Compound; Symmetry; Case; Functional; Remark; Result; experiment
In₂Al₂PAs₃; P4̄m2; -; PBEsol+D4; -; cell volume per atom 24 Å3/atom; -
Ti₄VPd₃; P4/mmm; -; DFT (LDA); -; average DOS within approximately ±0.2 eV of the Fermi level 1.200 states/eV per atom; -
AuGaS2; R-3m; on the lattice of AuAlS2; DFT-HSE06; -; calculated bandgap 1.5 eV; -
InGa₃Al₂N₆; Pmm2; -; DFT-PBEsol; -; "hole eff. mass (directional harmonic avg.) 0.870 m₀; modulus of rigidity (Hill average) 97.20 GPa; VRH Young's modulus 247.3 GPa; νH 0.272; empirically estimated Vickers hardness 14.68 GPa"; -
Hf2Si3C5; Imm2; -; DFT-HSE06; -; calculated bandgap 0.0 eV; -
Al; Fm-3m; -1.2% uniaxial strain along [111]; MEAM (force field); -; cell volume per atom 16 Å3/atom; unstrained Al (Fm-3m): volume 16.41 Å³/atom (diffraction)
LaInSe₃; P2₁/m; -; DFT-r2SCAN; without LO-TO splitting; highest phonon wavenumber at q = 0 (without LO–TO splitting) 205 cm^-1; -
ZrPd2In; Fm-3m; -; OFR2; -; "average DOS within approximately ±0.2 eV of the Fermi level 0.659 states/eV per atom; mean Fermi velocity ⟨vF⟩ 4.211 10⁵ m/s"; -
MgZnO₂; I4₁/amd; -; PET-OMAD-S (machine-learned potential); -; "average κL at 300 K 11.74 W/(m·K); κL (⊥ c, 300 K) 11.66 W/(m·K); κph ∥ c at 300 K 11.88 W/(m·K); average lattice thermal conductivity of the isotopically pure crystal at 300 K 11.88 W/(m·K)"; -
Ti2CrN; R-3m; on the lattice of Zr2CrN; DFT-PBEsol; -; net magnetic moment μ 0.7 Bohr magnetons per atom; -
Sr₂ZnTe₂F₂; P4̄m2; -; DFT (LDA); -; "average high-frequency dielectric constant 6.062; long-wavelength refractive index n∞ averaged over polarisation directions 2.462; Δn (ne − no) -0.406; lowest ω_opt(Γ) (< 0 if imaginary) 63.95 cm^-1"; -
YCd₂SbO₆; R3; sheared by +0.75% between the [0001] and [112̄0] axes; MACE-MPA-0 (machine-learned potential); without LO-TO splitting; highest phonon wavenumber at q = 0 (without LO–TO splitting) 669 cm^-1; -